[MACE-MPA-0+D3(BJ) (machine-learned potential)] ordered Cd0.5Zn0.5SnO2 (space group Imm2), at 3 GPa: V/N = 15 A^3/atom
[LAK] SrMg2Bi2 (space group P-3m1), +2.4% uniaxial strain along [11-20]: V/N = 34 A^3/atom
[PBEsol] ordered Sr0.5Ca0.5RuO3 (space group I-42m), -3% uniaxial strain along [110]: V/N = 11 A^3/atom
[r2SCAN] β-RuTa: V/N = 16 A^3/atom [lab value: volume = 16.19 Å³/atom (diffraction)]
[PBE+U] EuMnGaAl2 (space group Pnma): V/N = 20 A^3/atom
[PBE] Tb3Co9Ga4 (space group Pm-3m): V/N = 14 A^3/atom
[PBEsol] WMo2Si6 (space group C222), +1.5% biaxial strain in the (010) plane: V/N = 14 A^3/atom
[PBE+D3(BJ)] AlAs, -1.2% uniaxial strain along [001]: V/N = 23 A^3/atom [lab value: unstrained AlAs (F-43m): volume = 22.67 Å³/atom (diffraction)]
[LDA] NaTl (space group Fd-3m): V/N = 24 A^3/atom [lab value: volume = 25.97 Å³/atom (diffraction)]
[MACE-MPA-0 (machine-learned potential)] VTaCSi (space group R3m), +2.4% biaxial strain in the (0001) plane: V/N = 13 A^3/atom
[EAM (force field)] β-CoAl, at 5 GPa: V/N = 13 A^3/atom
[PBE] β-Si3N4 (space group P63/m), +2% biaxial strain in the (10-10) plane: V/N = 11 A^3/atom [lab value: unstrained Si3N4 (P63/m): volume = 10.40 Å³/atom (295 K, diffraction)]